First-principles data

[DSH] tetragonal WO3 [P4/ncc], -3% uniaxial strain along [110]: calculated E_gap = 3.19 eV [observed: unstrained WO3 (phase not stated): band gap 2.8 eV (orthorhombic)]
[DFT-HSE06] AlCuRu2 [Fm-3m]: ΔHf = -0.07 eV atom⁻¹
[DFT-HSE06] Cu2Ca2PAs [P-6m2]: mean atomic volume = 19.4 Å^3/atom
[HISS+SOC] HfW2C3 [P-3m1], on the lattice of HfNb2C3: calculated E_gap = 0.00 eV
[DFT (LDA)] CsYIn2I6 [R3]: me* = 1.54 m_0
[DFT-PBEsol] BiLi3Se4 [Cmmm] (remark: without LO-TO splitting): top zone-centre optical mode = 308 cm⁻¹
[MACE-MPA-0+D3(BJ) (machine-learned potential)] YSeI [Pmmn], -3% biaxial strain in the (001) plane, other dimensions held (remark: without LO-TO splitting): top zone-centre optical mode = 236 cm⁻¹
[DFT-r2SCAN] TlLiCd3O4 [Cm]: wavenumber of the lowest-lying optical phonon at the Brillouin zone centre (negative if imaginary) = -26.90 cm⁻¹, ⟨ε∞⟩ = 5.715, n∞ (orientational average) = 2.390
[DFT-PBEsol] VW2C2Si [Amm2] (remark: without LO-TO splitting): top zone-centre optical mode = 665 cm⁻¹
[HSE06+BSE] PbK2Se2O8 [R-3m]: binding energy of the first direct exciton = 1.820 eV, first bright exciton energy EX = 3.919 eV, refractive index at 589 nm including excitonic effects = 1.907
[DFT-r2SCAN] In2Na2S3Te [C2]: transverse acoustic velocity vT in polycrystalline form = 1.573 km s⁻¹, Debye temperature derived from elastic moduli = 171.7 K
[r2SCAN+rVV10] PbNi2Ti [Fm-3m]: ΔHf = -0.16 eV atom⁻¹
[r2SCAN+SOC] K2AuCl4 [P4/mmm] (remark: doubtful: a missing or small moment may come from starting with too little spin, or none): DOS near EF (about ±0.4 eV) = 0.341 states/eV per atom
[PET-OMat-S (machine-learned potential)] wurtzite CdS [P63mc]: orientation-averaged phonon thermal conductivity at 300 K = 14.87 W/m·K, κ_lat ⊥ c at 300 K = 14.34 W/m·K, phonon thermal conductivity along the c-axis at 300 K = 15.93 W/m·K, directionally averaged lattice thermal conductivity at 300 K without isotope scattering = 15.56 W/m·K [observed: thermal conductivity 20 W/(m K) (283 K, handbook value), thermal conductivity 14 W/(m K) (greenockite, in the basal plane), thermal conductivity 0.2 W/(cm K) (wurtzite, along c)]
[SevenNet-0 (machine-learned potential)] Zn2BeMgO4 [P3m1]: wavenumber of the lowest-lying optical phonon at the Brillouin zone centre (negative if imaginary) = 72.83 cm⁻¹
[MACE-MPA-0 (machine-learned potential)] Zr2Hf [P-6m2]: ΔHf = 0.05 eV atom⁻¹
[r2SCAN+D4] Hg4MgSTe4 [I-4m2], +0.75% biaxial strain in the (001) plane: ΔE vs. the undeformed cell = 0.425 meV/atom, half-trace of the in-plane stress tensor (compression negative) = 0.276 GPa
[DFT-PBEsol] AlAgLaSr [F-43m], on the lattice of SrLaAgSn: DOS near EF (about ±0.2 eV) = 0.774 states/eV per atom, average electron speed at the Fermi level = 3.820 10⁵ m/s, direction-averaged Drude plasma frequency = 3.811 eV
[LAK] PtNiHf6 [Pm-3]: DOS near EF (about ±0.2 eV) = 1.121 states/eV per atom
[DFT-HSE06] Ca3In2Al [Cmmm]: ΔHf = -0.39 eV atom⁻¹
[DFT-r2SCAN] Cu4SnMg [F-43m]: electrical resistivity at 300 K = 9.6 μΩ-cm
[DFT (LDA)] PtNi3Ti4Ge4 [P-43m]: hole conductivity effective mass (directional harmonic mean) = 0.775 m_0, ΔH_mix relative to TiPtGe (F-43m) and TiNiGe (F-43m) = 19.15 meV/atom
[WC] 4Hb-TaS2 [P63/mmc], +1% biaxial strain in the (0001) plane: DOS near EF (about ±0.4 eV) = 0.541 states/eV per atom
[DFT-r2SCAN] ZnNiBaF6 [P312]: net magnetic moment μ = 0.22 μ_B/atom